Within an estimate of Ce³⁺'s light (PBEsol ΔSCF and a learned potential's force constants, scaled to measurement), monoclinic GdMoO4F [#14] is found to have an estimated Ce³⁺ 5d→4f emission energy of 2.53 eV.
Within r2SCAN meta-GGA, tetragonal Zr8N5 [#115] is found to have a specific surface energy of the easiest face in its most favourable termination of 1.62 J/m^2.